Computed values

Calculations on V6Na3N11 (space group P4bm) (uniaxial [100] strain of -3%, laterally clamped) with PBE0 yield a calculated band-gap energy of 2.5 eV.
With PBE0@PBE, we obtain for BN (space group P-6m2) (biaxially strained by +1.6% in the (0001) plane) a calculated band-gap energy of 6.3 eV. In the lab, unstrained BN (P-6m2) shows an optical gap of 6.04 eV (deep-UV cryogenic micro-photoluminescence of the exciton).
With LDA, we obtain for MnP-type WP a calculated band-gap energy of 0.0 eV. In experiments on it, the band gap is 0 eV (B31, a metal, no gap).
With LDA, we obtain for SnSi5Ge6 (space group Pm) a calculated band-gap energy of 0.3 eV.
With PBE, we obtain for FeNi2Te4 (space group Fd-3m) a calculated band-gap energy of 0.0 eV.
Calculations on PtP2 (space group C2/c) with HSE06 yield a calculated band-gap energy of 0.7 eV.
Calculations on Sb4Al2P3As3 (space group P3m1) (at a pressure of 3 GPa) with r²SCAN0 yield a calculated band-gap energy of 0.0 eV.
With PBE, we obtain for NiFeMn2 (space group P4/mmm) (biaxially strained by +1.5% in the (100) plane) (remark: doubtful) a calculated band-gap energy of 0.0 eV.
With optB88-vdW, we obtain for InSe (space group P63/mmc) (started as wurtzite) a calculated band-gap energy of 0.0 eV. In experiments on InSe (hexagonal), the band gap is 1.32 eV (30 K).
Calculations on InAlN2 (space group P-6m2) (on the lattice of GaAlN2) with HSE06@PBE yield a calculated band-gap energy of 2.9 eV. In experiments on Al0.5In0.5N (alloy, wurtzite, P63mc), the optical gap is 2.56 eV (film, sputtered on sapphire, degenerate n-type 10^20-10^21 cm-3, Burstein-Moss shifted).
With PBEsol+D3(BJ), we obtain for SnO (space group Pmn21) (uniaxial [001] strain of +1%, laterally clamped) (remark: doubtful: it relaxed to a cell whose proportions differ from the given one's by over 8%) a calculated band-gap energy of 0.9 eV. In experiments on unstrained SnO (P4/nmm), the band gap is 0.7 eV.
With LDA, we obtain for SnCdTe2 (space group Cmmm) (sheared by +4.5% between the [010] and [001] axes) a calculated band-gap energy of 0.0 eV.
Calculations on Ga3AlAsP3 (space group R3m) with GW (G0W0 from PBEsol) yield a calculated band-gap energy of 1.7 eV.
Calculations on MoNbS2Se2 (space group P3m1) (biaxially strained by -1.2% in the (0001) plane) with PBE+D3(BJ) yield a calculated band-gap energy of 0.0 eV.
Calculations on ScTi3O4 (space group Cmmm) with AM05+U yield a calculated band-gap energy of 0.0 eV.
Calculations on Ge2Si (space group C2/m) (at a pressure of 4 GPa) with PBE yield a calculated band-gap energy of 0.5 eV.
With PBEsol, we obtain for SnZnLu (space group Ima2) a calculated band-gap energy of 0.0 eV.
Calculations on rock-salt SrO (space group Fm-3m) with HSE06@PBE yield a calculated band-gap energy of 5.0 eV. When it is measured, the band gap is 5.7 eV.
Calculations on NiPtMn6N2 (space group P4/mmm) with PBE yield a calculated band-gap energy of 0.0 eV.
With HSE06@PBE, we obtain for ZnCd3Mg2Te6 (space group C222) a calculated band-gap energy of 2.0 eV.
Calculations on alpha-GeSe (space group Pnma) (+0.75% uniaxial strain along [001]) with rev-vdW-DF2 yield a calculated band-gap energy of 0.6 eV. As measured, unstrained GeSe (Pnma) has a band gap of 1.0 eV (single crystal, optical absorption).
With HSE06@PBE, we obtain for GeSiO4 (space group P21) (biaxially strained by -1.5% in the (001) plane) a calculated band-gap energy of 5.9 eV.
With PBEsol, we obtain for Mo5W2 (space group C2/m) (under uniaxial strain of -1.5% in the [001] direction) a calculated band-gap energy of 0.0 eV.
Calculations on CuPt-ordered InGaAs2 (space group R3m) (-1% biaxial strain in the (0001) plane) with HSE06 yield a calculated band-gap energy of 0.2 eV. When Ga0.5In0.5As (alloy) is measured, the band gap is 0.8 eV (polycrystal, 100 K, direct, n = 5e16 to 2.5e18 cm-3, photoconductivity).
With LDA, we obtain for TiSi3O8 (space group Immm) a calculated band-gap energy of 1.5 eV.
Calculations on ZnMgO2 (space group Pmc21) (uniaxial [100] strain of +3%, laterally clamped) with HSE06 yield a calculated band-gap energy of 3.7 eV. Experiment gives ZnMgO2 (alloy, P63mc) a band gap of 4.5 eV (film).
With PBE, we obtain for YSc2InN4 (space group I-4m2) a calculated band-gap energy of 0.8 eV.
With LAK, we obtain for PbCdS2 (space group R-3m) a calculated band-gap energy of 1.6 eV.
Calculations on Ca3S2Se (space group P-6m2) with HSE06@PBE yield a calculated band-gap energy of 2.9 eV.
Calculations on GeZr2O6 (space group C2) (under uniaxial strain of +1.5% in the [001] direction) with HSE06@PBE yield a calculated band-gap energy of 6.2 eV.
Calculations on cubic ZnS with PW91 yield a calculated band-gap energy of 2.0 eV. Experimentally, ZnS (F-43m) has a band gap of 3.6 eV (sphalerite, at Γ).
Calculations on Zn8S7Se (space group Pm) (under uniaxial strain of +3% in the [010] direction) with HSE06@PBE yield a calculated band-gap energy of 2.9 eV.